Calculations on monoclinic CrV2Ca2O8 [C2/m, #12] with PBE+U yield a formation energy of -2.78 eV per atom.
With PET-MAD-S 1.6 (machine-learned potential), we obtain for a sheet of GaSe (-0.8% biaxial strain in its plane) an energy relative to the unstrained cell of 1.229 meV/atom and a mean in-plane stress, positive in tension of -0.817 N/m.
Calculations on chalcopyrite GaCuSe2 (+0.5% uniaxial strain along [110]) with revPBE+D3(BJ) yield a calculated smallest direct gap of 0.161 eV. Experimentally, GaCuSe2 (I-42d) has a band gap of 1.66 eV (bulk sample grown by CVD).
Calculations on NaZnP [P4/nmm] with DFT (PBEsol) (remark: doubtful) yield a mean electronic relative permittivity of 9.541.
Calculations on tetragonal Ca3H2I4 [I4/mmm, #139] (at 1.5 GPa) with DFT (PBE) yield a volume of 36.4 Å³ per atom.
Calculations on zinc-blende CuCl with GFN1-xTB (tight binding) (remark: without LO-TO splitting) yield a highest zone-center phonon of 218 cm⁻¹. Experimentally, CuCl (F-43m) has a highest zone-centre phonon of 173 cm⁻¹ (single crystal, 80 K, Raman).
With LAK, we obtain for AuAg2Sn3 [Fmm2] (remark: doubtful) a density of states within about 0.2 eV of the Fermi level of 0.314 states/eV per atom.
With DFT (PBEsol), we obtain for full-Heusler Ni2MnGe (at 2.5 GPa) a density of states within about 0.2 eV of the Fermi level of 0.673 states/eV per atom, a mean Fermi velocity of 3.973 10⁵ m/s, a spin polarisation near the Fermi level of -25.75 % and a largest spin moment on one atom of 3.176 μB.
Calculations on trigonal ordered In0.5Ga0.5Sb [P3m1, #156] with DFT (PBEsol) yield a lowest optical phonon at the zone centre (negative if imaginary) of 31.11 cm⁻¹.
Calculations on sigma-Ni2P2O7 [P2_1/c, #14] (+1% biaxial strain in the (001) plane) with HSEsol (remark: not the ground state) yield a largest spin moment on one atom of 1.758 μB.
Calculations on orthorhombic HfPbO3 [Amm2, #38] (-1.2% biaxial strain in the (100) plane) with MACE-MPA-0 (machine-learned potential) yield a volume of 14.4 Å³ per atom. Experiment gives unstrained HfPbO3 (Pbam) a volume of 14.12 Å³/atom (diffraction).
With DFT (PBE), we obtain for trigonal Nb2W [P-3m1, #164] (+0.5% biaxial strain in the (0001) plane) a volume of 17.3 Å³ per atom.